How well do first-principles methods describe CePd2In (P63/mmc)?

### Volume
| source | value | notes |
|---|---|---|
| DFT-r2SCAN | 21.5 Å³/atom | calculated |
| PET-OMat-S (machine-learned potential) | 21.41 Å³/atom | calculated |
| DFT-PBEsol | 20.33 Å³/atom | calculated |
| DFT-PBE | 21.48 Å³/atom | calculated |
| expt. | 21.32 Å³/atom | diffraction |